First-principles data

Formula & Functional & Volume [Å³ per atom] & experimental value \\
\hline
tetragonal lanthanum oxide fluoride & PET-OMAD-S (machine-learned potential) & 16.6 & volume 16.32 Å³/atom (diffraction) \\